DFT results

formula	symmetry	case	functional	remark	electron affinity (EA) [eV]	expt.
AlOCl	Pmmn, orthorhombic	2D form, layer count 2	r2SCAN+D4	-	1.34	-
C	-	substitutional P in a sheet, 12.5% P-doped	hybrid DFT (HSE06)	-	4.13	-
β-LiGaO2	-	(1 0 0) face, film thickness 5.4 Å	DFT (PBEsol)	-	2.56	-
AlInGaPSb2	C2221	(110) surface, 5.7 Å film	PBE0@PBE	-	3.28	-
W3S5Se	Cm, monoclinic	2D form, layer count 1	hybrid DFT (HSE06)	doubtful	3.32	-
TlBiSe2	R-3m, rhombohedral	(11-20) face, film thickness 10.8 Å	LAK	-	4.18	-
CdTe	-	(110) surface slab, t ≈ 14 Å, outermost Te atoms replaced with S	RPBE	-	4.23	-
SrCaTi2O6	I-42m, tetragonal	(1 0 0) face, film thickness 8.2 Å	DFT (r2SCAN)	-	3.54	-
InSc2BN4	Cm, monoclinic	(0 1 0) face, film thickness 5.2 Å	HSEsol	doubtful: the cells may differ in a second way, such as a distortion that only some of them made, so their differences needn't come from the stated change	3.00	-
GeSiO4	Cmmm, orthorhombic	(0 1 0) face, film thickness 6.1 Å	DFT (PBE)	-	5.91	-
α-GeTe	R3m, rhombohedral	(11-20) face, film thickness 8.3 Å	DFT (PBEsol)	-	4.10	GeTe (R3m): electron affinity = 4.2 eV (2e+20 carriers per cm³, from Al-Al2O3-GeTe junction, tunnelling)
InGaSe2	P-3m1	sheet, 3 layers	HSE06@PBE	doubtful	4.42	-
PbI2	P63mc	sheet, 4 layers	HSE06@PBE	-	3.65	-
GeSi3C3Sn	R3m, rhombohedral	(11-20) face, film thickness 6.7 Å	DFT (LDA)	-	4.46	-
SnCdSSe	R3m, rhombohedral	2D form, layer count 2	DFT (LDA)	doubtful	4.64	-
MgZnO2	R-3m, rhombohedral	(10-10) face, film thickness 5.2 Å	HSE06+D3(BJ)	-	2.94	-
In2GaAsP2	Cc, monoclinic	(0 1 0) face, film thickness 6.2 Å	DFT (r2SCAN)	-	4.68	-
argutite (GeO2)	-	(1 0 1) face, film thickness 4.8 Å	DFT (PBEsol)	-	4.85	-
orthorhombic GeS	-	2D form, layer count 1	DFT (LDA)	-	3.83	GeS (Pnma): electron affinity = 4.11 eV (photoemission ionisation energy minus band gap)
InGaAl2N4	I-4, tetragonal	(1 0 0) face, film thickness 9.2 Å	DFT (PBE)	-	4.28	-
WMoO6	Pmc21, orthorhombic	2D form, layer count 2	DFT (PBE)	doubtful	8.27	-
MgSn2O3	P21/m, monoclinic	(0 1 0) face, film thickness 8.0 Å	DFT (PBE)	-	2.95	-
Ba2AgSb	Fm-3m	(110) surface, 8.7 Å film	PW91	-	2.78	-
chalcopyrite AgGaS2	-	(1 1 0) face, film thickness 6.1 Å	DFT (PBE)	-	4.12	-